First-principles data

compound & symmetry & case & functional & result & experiment \\
\hline
BeO & F-43m & +3% biaxial strain in the (001) plane & DFT (PBEsol) & V/N 7.1 Å3/atom & unstrained BeO (P63mc): volume = 6.90 Å³/atom (diffraction) \\
BaAgI3 & C2/m & - & PET-OMat-S (machine-learned potential) & isotropic shear modulus μ (Hill approximation) 6.57 GPa; Young's modulus (Voigt–Reuss–Hill average) 17.45 GPa; VRH Poisson's ratio 0.328; polycrystalline longitudinal sound velocity 2.298 km/s; polycrystalline shear wave velocity 1.163 km/s; elastic-constant Debye temperature T_D 111.0 K & - \\